Task: estimate the r²SCAN result for cubic Cd₂HF₃ [Pn3̄m, No. 224].
Answer: calculated band gap 3.3 eV

Task: estimate the r²SCAN result for orthorhombic In₂ScY₃N₆ [Pmmm, No. 47].
Answer: lattice constant a 3.381 Å, lattice constant b 4.758 Å and lattice constant c 10.12 Å

Q: What does PW91 give for monoclinic In₃AlHg₂Se₈ [C2, No. 5]?
A: The volume is 29 Å³/atom.

Q: What does WC give for the simple cubic germanium(111) surface [Pm3̄m, No. 221] (film 7.7 angstroms in thickness)?
A: The surface energy is 0.8 J/m2.
When Ge (Fd-3m) is measured, the surface energy is 1.06 J/m² ((111) face).

Task: estimate the GGA-PBEsol result for Coᵢ⁰ in fcc cobalt (supercell size: 27 atoms, reference: pure elements).
Answer: formation energy 5.2 eV

Task: estimate the PET-MAD-S 1.6 (machine-learned potential) result for the alpha-vanadium(V) oxide(010) surface [Pmmn, No. 59] (film 17.4 angstroms in thickness).
Answer: surface energy 0.7 J/m2

Task: estimate the SevenNet-l3i5 (machine-learned potential) result for the α-zinc dichloride(110) surface (film 8.3 angstroms in thickness).
Answer: surface energy 0.2 J/m2

Q: What does LDA give for Y2VPO8 [I-4m2]?
A: The hole mass (harmonic mean over directions) is 4.032 m_e.

Q: What does GGA-PBE give for the trigonal MoWN₂(112̄0) surface [P3m1, No. 156] (film 7.0 angstroms in thickness) (remark: doubtful: it includes the strain energy of another functional's geometry)?
A: The surface energy is 2.4 J/m2.

Task: estimate the GGA-PBEsol result for the hexagonal AlSrGe(112̄0) surface [P6̄m2, No. 187] (film 10.7 angstroms in thickness).
Answer: calculated band gap 0.0 eV
Measurements on bulk AlSrGe (P-6m2) find a band gap of 0 eV (a metal, no gap).

Q: What does SevenNet-l3i5 (machine-learned potential) give for P_B⁰ in wurtzite boron phosphide (in the phosphorus-rich limit, using a cell of 36 atoms)?
A: The formation energy is 0.1 eV.

Task: estimate the GGA-PBEsol result for Al_Zn (next to 3 S and 1 Se) in trigonal Zn₂SeS [P3m1, No. 156] (1 out of 16).
Answer: calculated widest gap near the Fermi level 1.333 eV and calculated gap between filled and empty levels 0.000 eV

Q: What does mBJ give for F substituting for O (4-fold site) in Sr2ZrTiO6 [I4/m] (8.33% F)?
A: The calculated widest gap near the Fermi level is 3.863 eV and the calculated gap between filled and empty levels is 0.000 eV.

Q: What does GGA-PBE give for the (11-20) surface of SnGe3 [R3m] (6.4 Å film, hydrogen-capped)?
A: The electron affinity is 3.8 eV.

Task: estimate the GGA-PBEsol result for Hᵢ⁰ in monoclinic NbTa₄C₅ [C2/m, No. 12] (30 atoms per supercell).
Answer: largest shift of a host atom 0.147 Å

Q: What does LDA give for a freestanding sheet of monoclinic In₄Se₃S [Cm, No. 8] (1 layer thick)?
A: The calculated band gap is 1.5 eV.

Task: estimate the GGA-PBEsol result for La_Sr in cubic PtSrSi [P2₁3, No. 198] (1 out of 8).
Answer: lattice constant a 6.458 Å, mean distance from the doped site to its 20 nearest neighbours 3.612 Å and change in volume per atom -0.635 %

Task: estimate the PW91 result for a neutral Ba vacancy in cubic BaZrO3 [Pm-3m] (40-atom cell) (remark: doubtful: the moment doesn't fit the electron count, so bands are partly filled on this k-mesh).
Answer: net spin moment of the cell 0.972 μB and largest spin moment on one atom 0.044 μB

Q: What does LDA give for the hcp ruthenium metal(101̄0) surface (film 11.6 angstroms in thickness)?
A: The work function is 5.2 eV.
Measurements on it find a work function of 4.6 eV (single crystal, (10-10) face, recommended from several methods).

Q: What does PBE+D3(BJ) give for a sheet of MgZnCl4 [P2/m] (1 layer)?
A: The cleavage energy is 0.2 J/m2.

Task: estimate the GGA-PBEsol result for the (010) surface plane of orthorhombic TiSi (titanium monosilicide) [Cmmm, No. 65] (film 4.1 angstroms in thickness).
Answer: mean distance to the nearest neighbour 2.603 Å, distance between the film's outermost nuclei 2.076 Å and shortest distance between two atoms 2.581 Å

Task: estimate the r2SCAN+rVV10 result for V_Mn⁰ in orthorhombic MnSeO₄ (manganese selenate) [Cmcm, No. 63] (supercell size: 36 atoms, reference: pure elements) (remark: not the ground state; doubtful: it includes the strain energy of another functional's geometry).
Answer: formation energy 4.5 eV

Task: estimate the GGA-PBE result for a neutral Se vacancy (site 5 of 5) in Pt3TeSe5 [P3m1] (36-atom cell, from the pure elements) (remark: doubtful: it includes the strain energy of another functional's geometry).
Answer: formation energy 1.5 eV

Q: What does MACE-MPA-0 (machine-learned potential) give for orthorhombic SnZnMgO₄ [Pmc2₁, No. 26] (remark: doubtful: the cell and its end members may not have kept one structure)?
A: The energy of mixing from Mg2SnO4 and Zn2SnO4 in the Pbam structure is 3.269 meV/atom.

Task: estimate the GGA-PBEsol result for Ba2ZrTaO6 [Fm-3m].
Answer: density 7.607 g/cm³, mean distance to the nearest neighbour 2.203 Å, lattice constant a 8.249 Å, mean distance from Zr to its 6 nearest neighbours 2.112 Å and mean distance from Ta to its 6 nearest neighbours 2.013 Å

Task: estimate the r²SCAN result for Ge_Sn (next to 5 S and 1 Se) in a sheet of Sn₂S₃Se (1 out of 12).
Answer: electron affinity 5.2 eV

Q: What does GGA-PBEsol give for the orthorhombic NiCo₂FeB₂(110) surface [Fmm2, No. 42] (film 3.6 angstroms in thickness)?
A: The mean distance to the nearest neighbour is 1.958 Å, the distance between the film's outermost nuclei is 2.368 Å and the shortest distance between two atoms is 1.827 Å.

Task: estimate the GGA-PBE result for monoclinic Si₂Te₃S [C2, No. 5].
Answer: electron effective mass 0.72 m_e

Task: estimate the GGA-PBE result for the anatase titania(110) surface (film 6.7 angstroms in thickness).
Answer: ionization potential 6.5 eV
Measurements on TiO2 (anatase, I41/amd) find an ionisation energy of 7.3 eV (valence band maximum relative to vacuum).

Q: What does GGA-PBE give for S substituting for Cl in RbCl [R-3m] (under +1% of biaxial strain in the (111) plane, 1 in 16)?
A: The lattice constant a is 5.713 Å, the lattice constant c is 6.879 Å, the mean distance from the doped site to its 8 nearest neighbours is 3.504 Å and the change in volume per atom is 0.314 %.

Task: estimate the RPBE result for the orthorhombic AlGa₂P₂As(010) surface [Imm2, No. 44] (film 7.8 angstroms in thickness).
Answer: calculated smallest direct gap 1.702 eV

Task: estimate the GGA-PBE result for trigonal LaYO₃ (lanthanum yttrium oxide) [P3m1, No. 156].
Answer: volume 15 Å³/atom